{"formula": "elpasolite AgCl6Cs2Sb", "case": "under +3.6% shear between [110] and [001]", "xc": "PBEsol", "remark": "doubtful", "direction-averaged hole mass m_h (harmonic mean) [m_0]": 0.365}
{"formula": "Al2AsO8P", "sg": "P222", "case": "biaxially strained by -2.4% in the (100) plane", "xc": "SevenNet-0+D3(BJ) (machine-learned potential)", "strain energy E_s [meV/atom]": 5.685, "avg. in-plane stress (+ = tension) [GPa]": -2.764}
{"formula": "cadmium zinc oxide CdZnO2", "sg": "P3m1", "case": "-3% [0001] uniaxial strain, lateral dimensions fixed", "xc": "SevenNet-l3i5 (machine-learned potential)", "remark": "without LO-TO splitting", "highest optical phonon frequency at Γ [cm-1]": 540}
{"formula": "Al2InGaO6", "sg": "P-3m1", "case": "+0.75% uniaxial strain along [0001]", "xc": "PBE0@PBE", "theoretical smallest direct gap [eV]": 5.403}
{"formula": "SnHfN2", "sg": "Ima2", "xc": "PBEsol", "electron band mass [m_0]": 0.42}
{"formula": "MnFePd3Ni3", "sg": "Amm2", "case": "-0.75% uniaxial strain along [010]", "xc": "MACE-MPA-0 (machine-learned potential)", "volume [Å^3/atom]": 13.3}
{"formula": "LuScTa2O8", "sg": "P2", "case": "-1.5% biaxial strain in the (001) plane", "xc": "PBE", "volume [Å^3/atom]": 12.0}
{"formula": "hafnium zirconium sulfide HfZrS4", "sg": "P2/m", "case": "biaxially strained by +2% in the (100) plane", "xc": "SevenNet-0+D3(BJ) (machine-learned potential)", "volume [Å^3/atom]": 22.1}
{"formula": "Ni2GeSi", "sg": "P21/m", "xc": "SevenNet-0 (machine-learned potential)", "formation energy from the elements [eV atom⁻¹]": -0.40}
{"formula": "MoWS4", "case": "sheet, +6% biaxial strain in its plane", "xc": "PBE", "theoretical smallest direct gap [eV]": 1.260}
{"formula": "zincblende HgS", "xc": "PET-OMat-S (machine-learned potential)", "volume [Å^3/atom]": 27.0, "experiment": "volume 25.05 Å³/atom (diffraction)"}
{"formula": "Pb2SSe2Sn", "sg": "Immm", "case": "[100] axis strained uniaxially by -1.5%", "xc": "PBEsol", "unit-cell parameter a [angstrom]": 4.159, "unit-cell edge length b [angstrom]": 6.005, "c lattice constant [angstrom]": 12.82, "crystallographic density D_x [g/cm3]": 7.497, "avg. NN distance r_NN [angstrom]": 2.944, "minimum distance from Se to its nearest neighbors [angstrom]": 2.956}
{"formula": "intermetallic Fe4Co3Pt", "sg": "Cmmm", "xc": "r2SCAN", "remark": "doubtful: it includes the strain energy of another functional's geometry", "formation energy from the elements [eV atom⁻¹]": -0.21}
{"formula": "As3In4N", "sg": "P-43m", "xc": "SevenNet-l3i5 (machine-learned potential)", "volume [Å^3/atom]": 25.1}
{"formula": "Cd2AsBr", "sg": "R3m", "xc": "PBE+D3", "lowest zone-center optical phonon frequency (negative if imaginary) [cm-1]": 32.79}
{"formula": "S3Se2Zn5", "sg": "R3m", "xc": "PBEsol", "formation energy from the elements [eV atom⁻¹]": -0.74}
{"formula": "titanium zirconium carbide TiZrC2", "sg": "P6_3mc", "xc": "PET-OMat-S (machine-learned potential)", "C44 [GPa]": 89.05, "ν (Hill average)": 0.368}
{"formula": "In2Al3BN6", "sg": "P3m1", "xc": "PBE", "remark": "doubtful: the gap is so narrow that the bands may be inverted", "electron band mass [m_0]": 0.19}
{"formula": "molybdenum rhenium sulfide MoReS4", "sg": "P-6m2", "xc": "LDA", "mean density of states in a window of roughly ±0.2 eV centred on E_F [states/eV per atom]": 0.608}
{"formula": "Ta2Ti2Si3Ge", "sg": "Pm", "xc": "r2SCAN", "mean density of states in a window of roughly ±0.2 eV centred on E_F [states/eV per atom]": 0.393}
{"formula": "Ga5AlN6", "sg": "P31m", "case": "-1% uniaxial strain along [11-20]", "xc": "PBE", "unit-cell parameter a [angstrom]": 5.546, "c lattice constant [angstrom]": 5.219, "crystallographic density D_x [g/cm3]": 5.527, "avg. NN distance r_NN [angstrom]": 1.934, "minimum distance from Al to its nearest neighbors [angstrom]": 1.897, "first-shell Al bond distance (max.) [angstrom]": 1.907}
{"formula": "AsBi3SSeTe4", "case": "freestanding sheet", "xc": "PBE0@PBE", "remark": "doubtful", "ionization potential (IP) [eV]": 5.72}
{"formula": "indium gallium aluminum phosphide In2GaAlP4", "sg": "Cm", "case": "biaxially strained by -3% in the (001) plane", "xc": "r2SCAN", "volume [Å^3/atom]": 22.1}
{"formula": "Hf2Ti3N5", "sg": "R-3m", "case": "-0.5% uniaxial strain along [0001]", "xc": "PBE", "mean density of states in a window of roughly ±0.2 eV centred on E_F [states/eV per atom]": 0.404, "strain energy E_s [meV/atom]": 0.301, "uniaxial stress σ (positive in tension) [GPa]": -1.778}
{"formula": "Ga3N2Sb", "sg": "P3m1", "xc": "SevenNet-0 (machine-learned potential)", "volume [Å^3/atom]": 16.9}
{"formula": "cobalt gallium oxide CoGa2O4", "sg": "Fd-3m", "xc": "MS2", "magnetic moment [μB/atom]": 0.00}
{"formula": "Cu2ScAlO4", "sg": "C2/m", "xc": "PBEsol", "remark": "doubtful", "direction-averaged hole mass m_h (harmonic mean) [m_0]": 5.462}
{"formula": "platinum palladium nickel germanide Pt2PdNiGe4", "sg": "Pm", "xc": "WC", "volume [Å^3/atom]": 15.6}
{"formula": "niobium zirconium oxide Nb3ZrO8", "sg": "I-42m", "case": "biaxially strained by +1.5% in the (110) plane", "xc": "PBEsol", "c lattice constant [angstrom]": 10.27}
{"formula": "tantalum tungsten molybdenum silicide TaWMoSi6", "sg": "Cm", "case": "under +4.5% shear between [100] and [010]", "xc": "SevenNet-0 (machine-learned potential)", "strain energy E_s [meV/atom]": 4.940, "shearing stress (τ) [GPa]": 2.596}
{"formula": "B2NP", "sg": "P-6m2", "xc": "rev-vdW-DF2", "volume [Å^3/atom]": 12.3}
{"formula": "Cd6SSeTe4", "sg": "P3", "case": "[1-100] axis strained uniaxially by +1.2%", "xc": "PBE0@PBE", "theoretical smallest direct gap [eV]": 1.783}